Simulation summary

Calculations on YbTaO4 in P2/c with DFT-HSE06 (remark: 4f levels left out) yield a computed direct band gap of 6.023 eV.

Calculations on the (11-20) surface of C1 F2 Y2 in P-3m1 (10.9 Å film) with r2SCAN+D3(BJ) yield a computed direct band gap of 1.494 eV.

Calculations on the (010) surface of ordered AgCl$_{0.5}$Br$_{0.5}$ in Fmm2 (17.7 Å film) with HSEsol yield a computed direct band gap of 2.883 eV.

Calculations on the (001) surface of HfAs in Cmcm (4.4 Å film) with HISS (remark: doubtful) yield a computed direct band gap of 0.748 eV.

Calculations on the (10-10) surface of Pb2 Se1 Sn2 Te3 in R-3m (6.4 Å film) with DFT-HSE06 yield a computed direct band gap of 0.532 eV.

Calculations on the (010) surface of Ac1 C1 F1 N2 in P2$_{1}$/m (10.3 Å film) with r2SCAN+SOC yield a computed direct band gap of 3.988 eV.

With DFT (LDA), we obtain for the (010) surface of Rb2 Se5 in C2/m (21.2 Å film) a computed direct band gap of 0.748 eV.

Calculations on Cs3ClBr2 in P-3m1 with HISS yield a computed direct band gap of 6.051 eV.

Calculations on the (001) surface of Ti5Se4 in I4/m (3.4 Å film) with DFT-HSE06 (remark: doubtful: the gap is so narrow that the bands may be crossed or inverted) yield a computed direct band gap of 0.062 eV.

With DFT-HSE06, we obtain for the (010) surface of Li3 O4 Ta1 in C2/m (7.6 Å film) a computed direct band gap of 3.563 eV. Experiment gives bulk Li3 O4 Ta1 (alloy, Fm-3m) a smallest direct gap of 4.95 eV (diffuse reflectance).

Calculations on Au1 Cu1 Rb2 Te2 in C2/m with DFT-HSE06 yield a computed direct band gap of 2.356 eV.

Calculations on the (010) surface of Sr2InNbO6 in P21/c (5.8 Å film) with HISS yield a computed direct band gap of 4.970 eV.

With DFT (LDA), we obtain for an isolated sheet of Bi5 S3 Sb1 Te6 in Cm (2 layers) a computed direct band gap of 0.341 eV.

Calculations on the (100) surface of C1 N2 Na2 in C2/m (11.8 Å film) with DFT-HSE06 yield a computed direct band gap of 3.627 eV.

Calculations on the (100) surface of Na2 Nb1 O4 Tl1 in I-42m (14.7 Å film) with DFT-HSE06 yield a computed direct band gap of 3.697 eV.

Calculations on the (100) surface of Ga1 In2 P1 Sb2 in I-4m2 (6.6 Å film) with HISS yield a computed direct band gap of 1.155 eV.

With DFT (LDA), we obtain for the (100) surface of ordered In$_{0.8}$Ga$_{0.2}$As in I-4m2 (6.4 Å film) a computed direct band gap of 0.729 eV. In experiments on In0.8Ga0.2As (alloy, zinc blende, F-43m), the band gap is 0.56 eV (film, 77 K, photoluminescence).

With DFT-r2SCAN, we obtain for the (100) surface of Cd1 S1 Se4 Zn4 in I-4m2 (6.0 Å film) a computed direct band gap of 2.079 eV.

Calculations on the (100) surface of Ba1 La1 N1 O1 in Pca2$_{1}$ (3.7 Å film) with HISS yield a computed direct band gap of 1.565 eV.

Calculations on the (10-10) surface of CsCaI3 in R-3c (10.0 Å film) with HISS yield a computed direct band gap of 5.167 eV.

With HSE12s+SOC, we obtain for the (11-20) surface of LaCu2InO4 in P-3m1 (5.4 Å film) a computed direct band gap of 1.886 eV.

With DFT-HSE06, we obtain for Cu1 Ga1 O3 S1 Sr2 in P4/nmm a computed direct band gap of 2.061 eV. Experimentally, Cu1 Ga1 O3 S1 Sr2 (P4/nmm) has a band gap of 2.43 eV (powder, diffuse reflectance).

With HSE12s, we obtain for the (100) surface of ordered AlP$_{0.4}$Sb$_{0.6}$ in I-4m2 (6.2 Å film) a computed direct band gap of 0.641 eV.

With sX-LDA, we obtain for Cs2 H5 N1 in Cm a computed direct band gap of 3.292 eV and a hole eff. mass (directional harmonic avg.) of 1.264 m0.